DFT results

Calculations on GaAl2P2Sb (space group I-4m2) (P = 3 GPa) with rSCAN yield a volume of 22.3 Å³/atom.
With r2SCAN, we obtain for ScHfN2 (space group P4/mmm) a volume of 11.4 Å³/atom.
With r2SCAN+rVV10, we obtain for manganese ditelluride (space group P-3m1) a volume of 26.3 Å³/atom. As measured, MnTe2 (Pa-3) has a volume of 27.89 Å³/atom (diffraction).
With PET-OMAD-S (machine-learned potential), we obtain for β-beryllium nitride (under biaxial strain of +1.2% in the (0001) plane) a volume of 6.9 Å³/atom. When unstrained Be3N2 (Ia-3) is measured, the volume is 6.75 Å³/atom (diffraction).